DFT results

Calculations on Nb-doped WS2 (10^20.7 cm⁻³) grown at 1050 °C with an anion share of 1 with VASP (PBEsol with hybrid band edges) (remark: an upper limit) yield a log10 of the compensating charge concentration in cm⁻³ of 12. Calculations on intermetallic Pd2Au2ZnGa3 [#1] with r2SCAN meta-GGA yield a ΔHf of -0.41 eV atom⁻¹. Calculations on a (110)-oriented inverse perovskite PbBa3O surface with r2SCAN meta-GGA yield a work function Φ of 1.58 eV. Calculations on Mo6AgS8 Chevrel phase with r2SCAN meta-GGA yield a volume per atom of 18.3 A^3/atom. Calculations on the (100) surface plane of actinium copper silicide AcCuSi3 [#107] with r2SCAN meta-GGA yield a work function Φ of 3.76 eV. Calculations on a 0.6 µm layer of doped (1 × 10¹⁵/cm³) Ga2AsP with DFT (PBEsol) yield a formation energy with respect to the binary compounds of 8.4 meV atom⁻¹. With r2SCAN+rVV10, we obtain for the (114) surface of IrB2 [I4/mmm] a work function Φ of 4.29 eV. With r2SCAN meta-GGA, we obtain for intermetallic Ho2RuPt [#123] a volumetric mass density of 13.17 g/cm³, an energy relative to the most stable decomposition products of -12 meV atom⁻¹ and a DOS at EF of 0.24 per eV per atom. Calculations on Cs2MgF4 [I4/mmm] with G0W0 from r2SCAN yield a lowest direct r2SCAN+G0W0 bandgap of 10.54 eV and a difference between the direct and fundamental band gaps (G0W0 from r2SCAN) of 0.18 eV. With HSE06 hybrid DFT, we obtain for K2PdH6 [Fm-3m] a calculated band-gap energy of 4.36 eV. Measurements on UMoO6 (P21/c) find a formation enthalpy of -1972 kJ/mol (give or take 0.017, at 298 K, by scanning calorimetry of its decomposition). With r2SCAN+rVV10, we obtain for UMoO6 [P21/m] a ΔHf of -2.60 eV atom⁻¹. Calculations on B(OMe)2(N1CC1), 450 °C with B3LYP-D3(BJ) saddle energies with OrbMol vibrations in transition-state theory and a hole-coating simulation yield a base-10 logarithm of the exposure in Pa·s needed to coat the hole of 4.82 and a log₁₀ of the slower surface's fractional coverage θ_slow of -2.46. Experimentally, BaSO4 (Pnma) has a volume of 14.44 Å³/atom (diffraction). With r2SCAN meta-GGA, we obtain for BaSO4 [R3m] a volume per atom of 15.2 A^3/atom. With derived from our DFT code (HSE06), and from the study of doping limits (r2SCAN+rVV10, against HSE06's band edges), we obtain for CsICl2 [#166] an energy difference between the n-type and p-type doping limits of 2.05 eV. Calculations on Tl2AlBS4 [C2] with r2SCAN meta-GGA yield a volume per atom of 24.2 A^3/atom. With our DFT code (PBEsol), we obtain for Si: the Si(001) surface with 1 Br, 1 P and 1 Si added, structure 67123c a ΔE vs. initial structure of -1.46 eV. With r2SCAN meta-GGA, we obtain for Sc2O2S [#164] a net magnetic moment μ of 0.00 μ_B/atom. With our DFT code (r2SCAN), we obtain for a solid solution of 47 mol% GaAs in InAs, Zn-doped at a level of 10^19.3 cm⁻³, grown under hydrogen (10^−1 bar, 600 °C, anion share 0.85) and thermally annealed at 400 °C a base-10 logarithm of the hole concentration per cm³ of 19.30, an acceptor depth of 0.0188 eV, a log10 of the compensating charge concentration in cm⁻³ of 14.66, a log₁₀ of the solubility C_sol in cm⁻³ of 20.01 and a supersaturation of the dopant of -0.268 eV. With r2SCAN meta-GGA, we obtain for delafossite AlAuO2 [#166] a volumetric mass density of 9.55 g/cm³, an energy relative to the most stable decomposition products of 14 meV atom⁻¹ and a cohesive energy of the solid of 5.26 eV atom⁻¹. Calculations on AcBeGe [P63/mmc] with r2SCAN+rVV10 yield a maximum local magnetic moment of 0.15 μ_B, a volume magnetization μ0M of 0.11 T, a magnitude of the spin polarization at the Fermi level of 26 % and an energy by which FM order is favored over the best competing order of 24 meV per magnetic atom. With our DFT code (PBE), we obtain for Au(100)|MgO|MgO|MnO at −2% strain an E_vac − EF of 3.50 eV, an E_ord of -52.4 meV, a 2D stress of the film of -3.80 N/m and a work of separation of 1.50 J/m². With r2SCAN meta-GGA, we obtain for Na2SnCl6 [R3] a ΔHf of -1.59 eV atom⁻¹. With r2SCAN+rVV10, we obtain for BaSbF5 [#57] a ΔHf of -3.31 eV atom⁻¹. Calculations on an isolated Nb atom in bulk Cu subjected to −1.5 GPa at 565 °C with PBEsol barriers and modes in the five-frequency model (remark: positive pressure is hydrostatic tension) yield a solute diffusion coefficient as log₁₀ D (D in cm²/s) of -13.89.